Simulation summary

Ag2Mg2CO (R3m, rhombohedral) | DFT-PBEsol | volume: 14.9 Å³ per atom
AgSbS2 (R-3m, rhombohedral) | PBE+D3(BJ) | volume: 20.9 Å³ per atom [observed: AgSbS2 (C2/c): volume = 23.17 Å³/atom (diffraction)]